Calculated properties

compound & symmetry & lab value & functional & remark & calculated band gap [eV] \\
\hline
In8Ga6MoSiF32 & C2/m & - & r2SCAN meta-GGA & - & 1.13 \\
triclinic Ba$_{24}$AuZr$_5$O$_{36}$ (barium gold zirconium oxide) & #1 & - & r²SCAN0 & - & 3.02 \\
Cs2Mg2AlSbTe3 & Cm & - & HSE06+D3 & - & 2.32 \\
monoclinic WKO$_3$F & #11 & - & an optimally tuned hybrid with spin-orbit coupling & - & 6.62 \\
tetragonal DyPaO$_4$ (dysprosium protactinium oxide) & #141 & - & HSE06 hybrid DFT & 4f levels left out & 4.46 \\
monoclinic RaBaO$_4$ & #12 & - & HSE06 hybrid DFT & - & 3.97 \\
monoclinic ScCu$_{12}$Bi$_{10}$GdSr$_{12}$S$_{36}$ & #6 & - & HSE06 hybrid DFT & - & 2.04 \\
monoclinic BiSc$_3$Ti$_5$O$_{16}$ (bismuth scandium titanium oxide) & #12 & - & DD-r²SCANH with spin-orbit coupling & - & 3.61 \\
trigonal Na$_2$YScTe$_4$ (sodium yttrium scandium telluride) & #164 & - & r²SCAN+rVV10 & - & 1.15 \\
LiSrGaN2 & P21/c & - & r2SCAN meta-GGA & - & 2.40 \\
hexagonal Sc$_3$Ni$_7$B$_2$ (scandium nickel boride) & #194 & - & r2SCAN meta-GGA & - & 0.00 \\
trigonal Ta$_2$CS & #164 & - & r2SCAN meta-GGA & - & 0.00 \\
triclinic Mg$_2$HfSn$_3$I$_{14}$ (magnesium hafnium tin iodide) & #1 & - & G0W0 with spin-orbit coupling & - & 3.04 \\
orthorhombic MgLa$_2$Te$_3$Se & #62 & - & r2SCAN meta-GGA & - & 2.26 \\
monoclinic Re$_3$W$_2$O$_2$N$_8$H$_5$ & #8 & - & r²SCAN+rVV10 & - & 0.61 \\
PbPoO3 & P21/c & - & HSE06 hybrid DFT & - & 2.88 \\
trigonal Y$_2$O$_2$Se & #164 & - & HSE06 hybrid DFT & - & 3.18 \\
triclinic Rb$_4$TiO$_4$ (rubidium titanium oxide) & #2 & - & r²SCANh & - & 4.20 \\
Pt2Ag2Hg3 & I4/mmm & - & r2SCAN meta-GGA & - & 0.00 \\
monoclinic intermetallic SrCaNi & #11 & - & r²SCAN+rVV10 & - & 0.00 \\
monoclinic ordered Ba$_{0.5}$Sr$_{0.5}$AlGeN$_3$ & #7 & - & HSE06 hybrid DFT & - & 4.13 \\
rhombohedral Ru$_2$Ba$_5$O$_9$I$_2$ & #160 & - & HSE06 hybrid DFT & - & 2.80 \\
hexagonal ordered Ge$_{1.5}$Si$_{1.5}$N$_4$ & #174 & - & HSE06 hybrid DFT & - & 4.86 \\
epsilon-InSe & - & band gap = 1.31 eV (4 K, near-band-edge photoluminescence peak) & HSE06 hybrid DFT & - & 0.99 \\